crystal	space group	case	functional	result	experimental value
Ba3Sr2Cl10	R-3m	-	HSE06	formation energy per atom -2.7 eV atom⁻¹	-
ZrTiC	Pmmn	(010) surface	r2SCAN	surface energy 1.8 J m-2	-
HgFe2O4	Fd-3m	-	HSE06	calculated smallest direct gap 2.45 eV; theoretical density 7.38 g/cm^3; formation energy ΔE_cp relative to the most competing phases 59 meV per atom	-
ThPdTe2	P3m1	-	HSE06, on rev-vdW-DF2's cells	HSE06 band gap change under 1% in-plane tensile strain 9.4 meV	-
K2V3O8	P4bm	-	r2SCAN+DMFT at 600 K, paramagnetic	largest instantaneous local magnetic moment along one axis from DMFT 1.60 μ_B; maximum persistent local moment μ_loc (one Cartesian component, paramagnetic DMFT) 0.95 μ_B	-
Cr2Fe5Li5O12	C2	-	HSE06	calculated smallest direct gap 0.85 eV	-
brucite MgO2H2	-	-	rev-vdW-DF2	V/N 8 A^3/atom	volume = 8.15 Å³/atom (diffraction)
half-Heusler PbPdZr	F-43m	-	r2SCAN	total magnetic moment per atom 0.0 μ_B/atom	-
MnRb2Se3	Cmcm	-	r2SCAN	E_AFM − E_FM at the same geometry 0.9 meV per magnetic atom; change in E_AFM − E_FM per 1% volume expansion 0.02 meV per magnetic atom; moment magnitude with parallel spin alignment relative to that with antiparallel alignment 1.00; relative volume excess of the ferromagnetic state over the antiparallel spin state 0.01 %	-
alpha-Ca3N2	-	-	diffusion Monte Carlo on cohesion (with LDA's fixed nodes)	cohesive energy E_coh from diffusion quantum Monte Carlo 3.85 eV atom⁻¹	-
FeAsO3	Pnma	-	r2SCAN+U	V/N 11 A^3/atom	-
spinel Cr2MgS4	-	-	harmonic phonons (r2SCAN+rVV10, with PBEsol+U's Born charges)	softest optical mode frequency at the Γ point (r2SCAN, negative for an unstable mode) 130 cm-1; largest vibrational wavenumber at the Brillouin-zone centre (r2SCAN, LO shift omitted) 389 cm-1; min. cell-doubling phonon freq. (r2SCAN, imaginary as negative) 69 cm-1; wavenumber of the largest imaginary mode at the r²SCAN level (written as negative, 0 if absent) 0 cm-1; maximum phonon energy ħω_max (r²SCAN) 419 cm-1; mode-averaged phonon frequency ω_avg from the r2SCAN meta-GGA 261 cm-1	-